LiGaS2 in P212121, no. 19 | r2SCAN | mean atomic volume: 20.8 Å³/atom; vs experiment: LiGaS2 (Pna21): volume 19.90 Å³/atom (diffraction)
Ag2MnF4 in I4/mmm, no. 139 | r²SCAN+U | mean atomic volume: 14.7 Å³/atom
MgHfF6 in Fm-3m | PBE0 | mean atomic volume: 15.9 Å³/atom
Eu2Ir3PtSi4 in P-4m2 | PBE | mean atomic volume: 17.3 Å³/atom
MoI2Cl in Amm2, no. 38 | r²SCAN+rVV10 | mean atomic volume: 32.6 Å³/atom
LiZrNi2H6 in P4/mmm | PBEsol | mean atomic volume: 7.2 Å³/atom
RbAu2As in Pnma, no. 62 | r2SCAN | mean atomic volume: 34.7 Å³/atom
La3YN2Te3 in Cm, no. 8 | r²SCANh | mean atomic volume: 28.2 Å³/atom
Y3AlO6 in Cmc21, no. 36 | HSE06 | mean atomic volume: 13.0 Å³/atom
BeO in P63/mmc, no spin | PBE | mean atomic volume: 9.6 Å³/atom; vs experiment: BeO (P63mc): volume 6.90 Å³/atom (diffraction)
Sc3Ni4Si2B2 in Immm, no. 71 | PBE | mean atomic volume: 12.9 Å³/atom
Eu2ScO3Cl in P4/nmm | PBE | mean atomic volume: 16.8 Å³/atom